In2CuSn (Pm) / MS-B86bl / calculated Eg 0.0 eV
BaCoS2O8 (C2/m) / HISS / calculated Eg 6.4 eV
Ti4Ta4SiGe3 (Amm2), +2.4% biaxial strain in the (100) plane / HSE03 / calculated Eg 0.0 eV
SnSi2Ge3 (I-4m2), +2% uniaxial strain along [001], other dimensions held / HSE06 / calculated Eg 0.8 eV
Mg4Cd2TeSe5 (P1) / r²SCAN / calculated Eg 2.4 eV
HfZrN2Se (C2/m) / evGW0@PBEsol / calculated Eg 1.2 eV
NiSn4 (I4/mmm), +2.4% biaxial strain in the (001) plane / optB88-vdW / calculated Eg 0.0 eV
Pt2Cu2AsPS4 (Cm) / HSE06 (remark: doubtful) / calculated Eg 0.7 eV
Sc4Se3SCl4 (Fmm2) / DD-RSH-CAM / calculated Eg 3.1 eV
Ba2GeSiN4 (I-4) / AK13 / calculated Eg 3.2 eV
YRhGe3 (I4mm) / HSE06 / calculated Eg 0.0 eV
TiSiC2 (P3m1) / HSE06 / calculated Eg 1.7 eV
PbCdSn2Sb4 (I-4), +1.6% biaxial strain in the (001) plane, other dimensions held / HSE06 / calculated Eg 0.0 eV
CoGe (P6/mmm) / HISS / calculated Eg 0.0 eV; vs observed: CoGe (P213): band gap = 0 eV (metallic, no gap)
Y2CF2 (P-3m1) / r²SCAN / calculated Eg 1.4 eV
CoIrSb2Te2 (P21) / HSE06 / calculated Eg 1.0 eV
CuAu-ordered CuInTe2 / HSE06 (remark: doubtful: the k-points may have missed a band edge, or a crossing of bands) / calculated Eg 0.8 eV; vs observed: CuInTe2 (chalcopyrite, I-42d): band gap = 0.95 eV (298 K)
MgCd (P4/mmm), on the lattice of PdCd / HSE03+SOC / calculated Eg 0.0 eV
Sn2PtTe6 (P-3m1) / LDA (VWN) / calculated Eg 0.0 eV
CuAl2 (Cmmm) / HSE12s / calculated Eg 0.0 eV; vs observed: CuAl2 (CuAl2 type, I4/mcm): band gap = 0 eV (a metal, no gap)
Al3P2As (I-4m2), at 3 GPa / DD-RSH-CAM / calculated Eg 2.2 eV
MgZnTl2F6 (Fm-3m) / M08-SO / calculated Eg 7.5 eV
MgHgZnTe3 (Imm2) / mBJ / calculated Eg 1.5 eV
CoAgTe4 (P2/m), at 0.5 GPa / HISS / calculated Eg 0.0 eV